Calculated properties

Crystal; Space group; Case; Functional; Remark; Result; lab value
HfNbO₄; C2/m; -; PET-OMat-S (machine-learned potential); -; atomic volume 14.2 Å3/atom; -
CoFeBi₂O₈; Cmmm; at p = 3 GPa; LDA+U; -; "N(E) within ~0.4 eV of EF 0.218 states/eV per atom; spin polarisation of the electronic states near the Fermi level 26.69 %; largest on-site spin moment 3.950 μB"; -
Ga₅Al₃As₈; R3m; R3m chemical order, 12% hetero-pairs; GGA-PBEsol; -; formation energy -0.36 eV atom⁻¹; -
La₄SbP₂Se; P2/m; -; r2SCAN+SOC; -; N(E) within ~0.2 eV of EF 0.305 states/eV per atom; -
awaruite (Ni₃Fe); -; -; PET-OMat-S (machine-learned potential); -; bulk modulus K 161 GPa; -
C₁₄H₁₂N₂S₄; P1̄; -; LDA; doubtful; electron effective mass m* 2.40 mₑ; -
Ni₄BSi; P4/mmm; -; HSE; -; N(E) within ~0.2 eV of EF 0.160 states/eV per atom; -
argyrodite Li₆PO₅Br; -; -; SG4; -; bulk modulus K 61 GPa; -
C22H16N2; P21/c; at 0.5 GPa; non-SCC DFTB+LJ (tight binding); -; computed Eg^dir 2.911 eV; -
Co; Fm-3m; -; GGA-PBEsol; -; "C12 194.9 GPa; C44 164.1 GPa; largest on-site spin moment 1.584 μB; ν (Hill average) 0.293; aggregate compressional wave velocity VP 6.463 km/s; transverse sound velocity vt of the polycrystalline aggregate 3.497 km/s"; "C12 160 GPa (298 K), C44 92 GPa (298 K), Poisson's ratio 0.337 (β (fcc), 298 K); Co (P63/mmc): longitudinal speed of sound 5.732 km/s, transverse speed of sound 3.1 km/s (293 K); Co (cubic close-packed (fcc), nanocrystalline, Fm-3m): ordered moment 1.8 μB (film, 21.6 nm, for Co, 300 K, SQUID magnetometry)"
Rh6Zn3Al2Ga; Cmmm; -; GGA-PBEsol; -; atomic volume 13.1 Å3/atom; -
TiCoCu; Cmcm; -; MACE-MPA-0 (machine-learned potential); -; formation energy -0.26 eV atom⁻¹; -
CO₂; Pbcn; at p = 6 GPa; PBEsol+D3(BJ); doubtful; hole eff. mass (directional harmonic avg.) 2.171 mₑ; -
Mg₄GaIn₅; P4/mmm; -; SevenNet-0 (machine-learned potential); -; "shear modulus (VRH average) 2.93 GPa; Young's modulus (Voigt–Reuss–Hill average) 8.58 GPa; C11 42.10 GPa; C12 38.86 GPa; C13 37.09 GPa; C33 45.31 GPa"; -
MnFeB₈; P2/m; -; SCAN+rVV10; -; formation energy -0.18 eV atom⁻¹; -
MnZn₂; P4/mmm; -; r²SCAN; not the ground state; magnetic moment 1.14 μB/atom; -